| crystal | space group | case | theory | average volume per atom [Å³/atom] | experiment |
|---|---|---|---|---|---|
| Li2Ag2TiS4 | C222 | - | PET-MAD-S 1.6 (machine-learned potential) | 24.5 | - |
| monoclinic As4 Co1 Rh3 | No. 6 | - | PET-OMat-S (machine-learned potential) | 15.4 | - |
| monoclinic Al3 Ga3 In1 P4 Sb3 | No. 8 | -1.5% biaxial strain parallel to (001) | r²SCAN | 24.0 | - |
| tetragonal ordered Mg₀.₂Hg₀.₈S₀.₂Te₀.₈ | No. 119 | - | LDA | 31.6 | - |
| orthorhombic Au1 Cs1 Te2 Zn1 | No. 67 | - | r²SCAN | 35.1 | - |
| orthorhombic Hf1 Sn1 Ti2 | No. 47 | - | r²SCAN | 19.3 | - |
| rhombohedral ordered Ga₀.₂Al₀.₈As₀.₂Sb₀.₈ | No. 160 | +1.5% biaxial strain parallel to (0001) | r²SCAN | 28.8 | - |
| KLiSe | P-6m2 | - | PBEsol | 25.4 | KLiSe (P4/nmm): volume = 24.62 Å³/atom (diffraction) |
| trigonal Al2 As5 In4 P1 | No. 156 | - | revTPSS | 26.1 | - |
| trigonal N4 Ta1 V1 Zr2 | No. 156 | - | MACE-MPA-0 (machine-learned potential) | 10.9 | - |
| Rb3AuC4N4 | R3c | - | r²SCAN | 22.2 | - |
| SrOsRuO6 | P312 | - | SOGGA11 | 14.8 | - |
| orthorhombic As1 O4 Sc1 | No. 65 | - | WC | 10.6 | - |
| L12 TiPd3 | Pm-3m | - | PBEsol | 14.5 | volume = 13.94 Å³/atom (diffraction) |
| orthorhombic As2 Cd1 | No. 33 | - | PBEsol | 26.9 | - |
| trigonal La3 P2 S1 | No. 164 | - | MACE-MPA-0 (machine-learned potential) | 27.0 | - |